Q: What does DFT-PBEsol give for Na2SiN2 in C2/m (remark: doubtful: the gap is so narrow that the bands may be crossed or inverted)?
A: The computed band gap is 0.1 eV.

Q: What does HISS give for Ba2ScBiN6 in P4/mmm?
A: The computed band gap is 0.0 eV.

Q: What does hybrid DFT (HSE06) give for tetragonal Hf2Ge in I4/mcm, No. 140 (ε_biax = +0.8% in the (110) plane)?
A: The computed band gap is 0.0 eV.
As measured, unstrained Hf2Ge (I4/mcm) has a band gap of 0 eV (metallic, no gap).

Q: What does DFT-PBEsol give for orthorhombic Nb2PtPd3 in Pmm2, No. 25 (ε_biax = -1.5% in the (100) plane)?
A: The computed band gap is 0.0 eV.

Task: estimate the hybrid DFT (HSE06) result for rhombohedral ordered In0.6Al0.4P in R3m, No. 160 (ε_biax = -3% in the (11-20) plane).
Answer: computed band gap 1.4 eV
Measurements on In0.6Al0.4P (alloy, P63mc) find a band gap of 2.23 eV (nanostructure, 300 K, photoluminescence).

Q: What does LDA (VWN) give for hexagonal FeGa2Al6 in P-62m, No. 189 (moments aligned ↑↑↓)?
A: The computed band gap is 0.0 eV.

Task: estimate the DFT-PBEsol result for rhombohedral Li2CaAg2As2 in R-3m, No. 166.
Answer: computed band gap 0.0 eV

Q: What does PBEsol+D3(BJ) give for monoclinic BeCu2PbSe4 in C2, No. 5?
A: The computed band gap is 0.0 eV.

Task: estimate the DFT-PBEsol result for Sr3Zn6Sn3PbGe2 in Fmm2 (on the lattice of Sr3Zn6Ga3PbGe2).
Answer: computed band gap 0.0 eV

Q: What does rev-vdW-DF2 give for trigonal ReMo3S2Se4Te2 in P3m1, No. 156?
A: The computed band gap is 0.0 eV.

Q: What does DD-RSH-CAM give for monoclinic ordered Zr0.25Ti0.75O2 in Pm, No. 6 (-2.4% strain applied along the [010] axis)?
A: The computed band gap is 5.3 eV.

Task: estimate the evGW@r2SCAN result for CO2 in Pbcn.
Answer: computed band gap 11.6 eV